Sr4Cr3O9 [P3] | r2SCAN meta-GGA | mean atomic volume 13.0 Å³ per atom [experimental value: volume = 13.14 Å³/atom (diffraction)]